DFT results

As measured, PbCuAsS3 (Pmn21) has a volume of 22.44 Å³/atom (diffraction). When PbCuAsS3 (Pmn21) is calculated with AM05, the volume is 22 Å³ per atom.
In experiments on Nb3Au (Pm-3n), the volume is 17.56 Å³/atom (diffraction). We ran BEEF-vdW on Nb3Au (Pm-3n) and found that its volume is 18 Å³ per atom.
When manganese tungstate (MnWO4) (P2/c) is calculated with r2SCAN+D3 (remark: D3 may have made this false), the elastic constant C33 is 282 GPa, the elastic constant C44 is 69.0 GPa and the elastic constant C66 is 42.0 GPa.
Experimentally, EuS (Fm-3m) has a bulk modulus of 61.5 GPa (NaCl-type (B1), X-ray diffraction under pressure). We ran r2SCAN+rVV10, Reuss's bound at 300 K on rock-salt europium sulfide and found that its bulk modulus is 55 GPa.
When EuZn2P2 (P-3m1) is calculated with BLYP, the volume is 21 Å³ per atom.
Measurements on Bi2Te3 (R-3m) find a smallest direct gap of 0.18 eV. We ran B3LYP on rhombohedral bismuth telluride (cell and ions relaxed in r2SCAN+rVV10) (remark: it relaxed far from the starting structure) and found that its calculated least direct gap is 1.22 eV.
When LuVO4 (I41/amd) is measured, the band gap is 3.87 eV (luminescence excitation spectra). We ran HISS on zircon-type lutetium orthovanadate (I41/amd) (structure relaxed at the r²SCAN level) and found that its calculated least direct gap is 5.18 eV.
As measured, ZrAu2 (I4/mmm) has a = 3.53 Å (MoSi2 type). When ZrAu2 (I4/mmm) is calculated with vdW-DF2, the lattice constant a is 3.715 Å and the lattice constant c is 9.109 Å.
We ran BLYP on barium zinc oxysulfide (BaZnOS) (Cmcm) and found that its calculated least direct gap is 2.12 eV.
Measurements on SrO (Fm-3m) find a formation enthalpy of -141.1 kcal/mol (298 K). We ran revPBE+D3 on B1 strontium oxide and found that its formation energy is -2.8 eV per atom.
Experimentally, CsSCN (Pnma) has a volume of 26.31 Å³/atom (diffraction). When cesium thiocyanate (CsSCN) (Pnma) is calculated with r2SCAN0, the volume is 27 Å³ per atom.
As measured, Ga2SnGeS6 (Fdd2) has a = 7.229, b = 45.366, c = 11.607 Å (298 K, diffraction, on the paper's own axes). When Ga2SnGeS6 (Fdd2) is calculated with vdW-DF2, the lattice constant a is 7.511 Å, the lattice constant b is 47.291 Å and the lattice constant c is 11.981 Å.
When Cs2Hg3I8 (Cm) is calculated with rVV10, the lattice constant a is 7.409 Å, the lattice constant b is 21.980 Å, the lattice constant c is 7.678 Å and the cell angle β is 110.60 degrees.
Experiment gives HgIn2Te4 (I-4) a band gap of 0.86 eV (defect chalcopyrite, 298 K, structure assignment uncertain). We ran G0W0@HSE06 on defect chalcopyrite HgIn2Te4 (I-4) (cell and ions relaxed in r2SCAN+rVV10) and found that its calculated band gap is 1.6 eV.
Experimentally, NdN (Fm-3m) has a formation enthalpy of -327 kJ/mol, or -1.69 eV/atom (rock salt). When neodymium nitride (NdN) (Fm-3m) is calculated with MS2, the formation energy is -1.4 eV per atom.
Measurements on Pd (Fm-3m) find a shear modulus of 43 GPa (polycrystal, coarse-grained, fully dense), a Young's modulus of 117 GPa (cold worked), a C11 of 234 GPa and a C12 of 176.1 GPa (fcc, 0 K). When Pd (Fm-3m) is calculated with DFT-r2SCAN, the isotropic shear modulus is 57.0 GPa, the isotropic Young's modulus is 155 GPa, the elastic constant C11 is 232 GPa, the elastic constant C12 is 157 GPa, the elastic constant C13 is 157 GPa and the elastic constant C33 is 232 GPa.
Experiment gives As2Te3 (C2/m) a band gap of 1.0 eV (298 K). We ran r2SCAN+rVV10 on alpha-As2Te3 (C2/m) and found that its calculated band gap is 0.5 eV.
Experiment gives Cu2Sb (P4/nmm) a = 3.99, c = 6.09 Å (Cu2Sb type). When dicopper antimonide (Cu2Sb) (P4/nmm) is calculated with OFR2, the lattice constant a is 3.967 Å and the lattice constant c is 6.037 Å.
We ran MS2 on Pb4Ga4GeS12 (P-421c) and found that its formation energy is -0.6 eV per atom.
We ran revPBE on BaCu2GeS4 (P3121) and found that its formation energy is -0.8 eV per atom.
Experimentally, CoSi2 (Fm-3m) has a formation enthalpy of -0.357 eV/atom. When fluorite-type cobalt disilicide is calculated with PBE+D3, the formation energy is -0.6 eV per atom.
In experiments on Ba3Ta2Se9 (P21/c), a = 7.358, b = 12.374, c = 17.593 Å (monoclinic Ba3TM2Se9 type, 273 K, single-crystal XRD, on the paper's own axes). When Ba3Ta2Se9 (P21/c) is calculated with BLYP (remark: it relaxed far from the starting structure), the lattice constant a is 7.825 Å, the lattice constant b is 13.205 Å, the lattice constant c is 18.751 Å and the cell angle β is 90.06 degrees.
Experiment gives LiBr (Fm-3m) an electronic permittivity of 3.16 (square of refractive index). When rock-salt LiBr (Fm-3m) (on the r2SCAN structure) is calculated with r2SCAN with independent particles and r2SCAN's gap, the electronic permittivity is 3.40.
We ran MS2 on cerium nitride (CeN) (Fm-3m) and found that its magnetic moment is 0.3 μB per atom.
Experimentally, Mo (Im-3m) has a bulk modulus of 262 GPa. We ran optB88-vdW on Mo (Im-3m) and found that its bulk modulus is 263 GPa.
In experiments on GeP (C2/m), the formation enthalpy is -21 kJ/mol (298.15 K). When monoclinic GeP (C2/m) is calculated with RPBE (remark: it relaxed far from the starting structure), the formation energy is 0.0 eV per atom.
In the lab, MgIn2S4 (Fd-3m) shows a volume of 21.80 Å³/atom (diffraction). We ran BLYP on MgIn2S4 (Imma) and found that its volume is 24 Å³ per atom.
In experiments on RuS2 (Pa-3), the volume is 14.72 Å³/atom (diffraction). When laurite (ruthenium disulfide) is calculated with PET-OMat (a learned potential that was trained on PBE), at its own relaxed structure and not DFT's, the volume is 15 Å³ per atom.
We ran r2SCAN+D4 on LiEuPSe4 (Ama2) and found that its spin moment of Eu is 6.84 μB.
In experiments on BiB3O6 (C2), the refractive index is 1.7854 (single crystal, middle principal value). When α-BiB3O6 (C2) is calculated with revPBE+D3 (remark: of the electrons alone, at long wavelengths), the refractive index is 1.90 and the birefringence is 0.195.
We ran BLYP on Ca4GdO(BO3)3 (Cm) and found that its electronic permittivity is 3.17.
We ran DFT-r2SCAN on YAu2 (I4/mmm) and found that its cohesive energy is 4.56 eV per atom.